First-principles data

compound; symmetry; case; method; atomic volume [A^3/atom]; measured
Ta2W2Se5Te3; P3m1, no. 156; -; rev-vdW-DF2; 23.1; -
HfTiCSi; R3m, no. 160; -; r²SCAN; 14.3; -
RuNi2; Fm-3m; -; PET-OMat-S (machine-learned potential); 14.6; -
FeCo3; P-3m1; P-3m1 order with 25% unlike pairs; MEAM (force field); 11.2; -
Pb6SSe5; C2/m, no. 12; under 4 GPa pressure; GFN1-xTB (tight binding); 24.5; -
CaCuSnO4; I4mm, no. 107; under 6 GPa pressure; PBEsol; 11.2; -
Sc2GaAl2N5; C2/m; -; PET-MAD-S 1.6+D3(BJ) (machine-learned potential); 9.6; -
NbAs; I4_1md, no. 109; -; RPBE; 18.1; volume = 17.39 Å³/atom (diffraction)
ordered Hf0.5Zr0.5O2; P-4m2, no. 115; under biaxial strain of +1.5% in the (001) plane; PET-OMat-S+D3(BJ) (machine-learned potential); 11.4; -
Mg4SSeTe2; Pm, no. 6; under 1.5 GPa pressure; PBE; 28.3; -
Ga2Al2P3As; Cm, no. 8; -; SevenNet-0 (machine-learned potential); 21.5; -
CsRbTeI6; F-43m, no. 216; +1.5% axial strain in the [001] direction; PET-OMat-S (machine-learned potential); 48.6; -